Q: What does PBEsol give for the (100) surface of Sc3AlN4 in I4/mmm (11.0 Å film)?
A: The calculated smallest direct gap is 0.355 eV.

Q: What does PBE0@PBE give for a (10-10) slab of PbCdS2 in R-3m, rhombohedral (4.6 Å thick layer)?
A: The calculated smallest direct gap is 3.282 eV.

Q: What does PBEsol give for a (010) slab of HfZrO4 in P21/m, monoclinic (7.1 Å thick layer)?
A: The calculated smallest direct gap is 3.522 eV.

Q: What does PW91 give for the (010) surface of In2GaAlSb4 in Cm (4.5 Å film)?
A: The calculated smallest direct gap is 1.488 eV.

Task: estimate the PBE result for TiSiO4 in Pmn21, orthorhombic.
Answer: calculated smallest direct gap 1.644 eV

Task: estimate the LDA result for a (001) slab of alpha-cristobalite SiO2 in P43212, tetragonal (7.1 Å thick layer).
Answer: calculated smallest direct gap 3.474 eV
Experimentally, bulk SiO2 (P42/mnm) has an optical gap of 8.75 eV (single crystal, 290 K, optical absorption threshold).

Q: What does HSE06@PBE give for a (010) slab of Ga3AlAs4 in Cm, monoclinic (10.2 Å thick layer)?
A: The calculated smallest direct gap is 1.566 eV.
When Ga0.75Al0.25As (alloy, F-43m) is measured, the band gap is 1.81 eV (film, 300 K, direct, reflectivity).

Task: estimate the PBE result for a (11-20) slab of SiGe in P3m1, trigonal (3.9 Å film with H-terminated surfaces).
Answer: calculated smallest direct gap 2.138 eV